## hexagonal Mo2TiN (P6_3/mmc)
SevenNet-0 (machine-learned potential) results
remark: without LO-TO splitting
highest-frequency Γ mode without LO–TO splitting: 558 cm⁻¹

## tetragonal Cr4Al (I4/m)
HSE06 results
remark: without LO-TO splitting
highest-frequency Γ mode without LO–TO splitting: 413 cm⁻¹

## rhombohedral Pb4CdS5 (R-3m)
PET-MAD-S 1.6 (machine-learned potential) results
remark: without LO-TO splitting
highest-frequency Γ mode without LO–TO splitting: 259 cm⁻¹

## hexagonal Nb5Ga3C (P6_3/mcm)
SevenNet-0 (machine-learned potential) results
remark: without LO-TO splitting
highest-frequency Γ mode without LO–TO splitting: 518 cm⁻¹

## tetragonal ordered Mg3In0.5Al0.5 (P4/mmm)
PET-OMAD-S (machine-learned potential) results
remark: without LO-TO splitting
highest-frequency Γ mode without LO–TO splitting: 252 cm⁻¹

## LuF3 (Pm-3m), +2.4% uniaxial strain along [001]
PBEsol results
remark: without LO-TO splitting
highest-frequency Γ mode without LO–TO splitting: 434 cm⁻¹
measured: unstrained LuF3 (Pnma): highest zone-centre phonon 528 cm⁻¹ (295 K, polarized Raman)

## tetragonal Mn2CoGe (P4/mmm)
rVV10 results
remark: without LO-TO splitting
highest-frequency Γ mode without LO–TO splitting: 305 cm⁻¹

## tetragonal Hf5Ni3 (P4/mmm)
PET-OMat-S (machine-learned potential) results
remark: without LO-TO splitting
highest-frequency Γ mode without LO–TO splitting: 152 cm⁻¹

## C10H4N2S2 (P-1), at 4 GPa
r2SCAN+D3(BJ) results
remark: without LO-TO splitting
highest-frequency Γ mode without LO–TO splitting: 3250 cm⁻¹

## tetragonal Ni2AuZn (P4/mmm)
PET-OMat-S (machine-learned potential) results
remark: without LO-TO splitting
highest-frequency Γ mode without LO–TO splitting: 230 cm⁻¹

## monoclinic TiWAl6 (C2/m)
EAM (force field) results
remark: doubtful: it relaxed to a cell whose proportions differ from the given one's by over 8%; without LO-TO splitting
highest-frequency Γ mode without LO–TO splitting: 288 cm⁻¹

## orthorhombic Mg2PtPd3 (Cmmm)
PBEsol results
remark: without LO-TO splitting
highest-frequency Γ mode without LO–TO splitting: 297 cm⁻¹